When marcasite RuP2 is calculated with AM05, the cell volume per atom is 14.2 Å³/atom. Experiment gives it a volume of 14.42 Å³/atom (diffraction). We ran PBE on LaYAl2O6 (R32) (-0.75% biaxial strain in the (10-10) plane) and found that its cell volume per atom is 10.7 Å³/atom. When NaAlSi (#129) is calculated with rev-vdW-DF2, the cell volume per atom is 20.6 Å³/atom. Experimentally, NaAlSi (P4/nmm) has a volume of 21.03 Å³/atom (diffraction). When Mg2CdSn5O8 (#6) (at 4 GPa) is calculated with MACE-MPA-0+D3(BJ) (machine-learned potential), the cell volume per atom is 15.7 Å³/atom. When Ti2IrNiSi2 (#11) is calculated with PET-OMat-S (machine-learned potential), the cell volume per atom is 14.0 Å³/atom. We ran PET-OMat-S (machine-learned potential) on Co4Ni3Cu (#47) (+1.5% [010] uniaxial strain) and found that its cell volume per atom is 11.0 Å³/atom. We ran PBEsol on ordered W0.5Mo0.5O3 (#25) and found that its cell volume per atom is 13.9 Å³/atom. When LiNbO3 (#12) is calculated with LDA, the cell volume per atom is 11.4 Å³/atom. When LiNbO3 (R3c) is measured, the volume is 10.62 Å³/atom (diffraction). We ran PET-MAD-S 1.6 (machine-learned potential) on ordered Cd0.5Zn0.5S (#156) (+1.5% [1-100] uniaxial strain) and found that its cell volume per atom is 22.5 Å³/atom. We ran PET-OMAD-S (machine-learned potential) on NbW2Mo (Pm) and found that its cell volume per atom is 16.0 Å³/atom. When ordered GeS0.25Se0.5Te0.25 (#6) (+1.5% [001] uniaxial strain) is calculated with rev-vdW-DF2, the cell volume per atom is 24.4 Å³/atom. When Ba2LaTaO6 (R-3) (+2% biaxial strain in the (0001) plane) is calculated with PBE, the cell volume per atom is 16.9 Å³/atom. When ZrNiAl-type HfRuP (biaxial ε∥ = -1%, (11-20) plane) is calculated with PET-MAD-S 1.6 (machine-learned potential), the cell volume per atom is 14.8 Å³/atom. When ordered Cd0.6Zn0.4S (#160) (+2% [11-20] uniaxial strain) is calculated with PET-OMat-S (machine-learned potential), the cell volume per atom is 23.9 Å³/atom. We ran PET-OMat-S+D3(BJ) (machine-learned potential) on WSSe (#164) and found that its cell volume per atom is 18.8 Å³/atom. We ran PBEsol on MgGeN2 (R3m) (+1.5% biaxial strain in the (0001) plane) and found that its cell volume per atom is 12.3 Å³/atom.